Li3Sn in P63/mmc, #194 by DFT (PBE) -> volume 20.4 A^3/atom
PdBi in P-43m, #215 by DFT (r2SCAN) -> volume 22.3 A^3/atom [measured: PdBi (P63/mmc): volume 22.04 Å³/atom (diffraction)]
Mn2CoPt4 in P2/m, #10 by DFT (r2SCAN) -> volume 14.4 A^3/atom
CeNi2Ge2 in I4/mmm, #139 by DFT (r2SCAN) -> volume 16.7 A^3/atom
Li2PbMnS4 in I-42m, #121 by DFT (r2SCAN) -> volume 20.9 A^3/atom
LiHB2O4 in Pc, #7 by DFT (PBE) -> volume 7.4 A^3/atom
RbB2F7 in C2, #5 by DFT (r2SCAN) -> volume 14.4 A^3/atom
Ag2PSe3 in R-3, #148 by optB86b-vdW -> volume 22.2 A^3/atom [measured: Ag2PSe3 (P212121): volume 22.54 Å³/atom (diffraction)]
Y3NiGa3Si2 in P-62m, #189 by DFT (r2SCAN) -> volume 18.7 A^3/atom
Cu4TiS4 in P-43m, #215 by r²SCAN+rVV10 -> volume 16.9 A^3/atom
KCr2F7 in Imma by r²SCAN+U -> volume 14.8 A^3/atom
CsK2Bi in Fm-3m, #225 by DFT (PBE) -> volume 44.4 A^3/atom
K2PdBr4 in P4/mmm, #123 by r²SCAN+rVV10 -> volume 32.5 A^3/atom [measured: volume 33.79 Å³/atom (diffraction)]
Sr4V3TcO12 in Im-3m, #229 by r²SCAN+U -> volume 11.6 A^3/atom
cubic SrFeO3 in Pm-3m, #221 by PBE+U -> volume 11.8 A^3/atom
MnRuP in P4/nmm by DFT (r2SCAN) -> volume 14.6 A^3/atom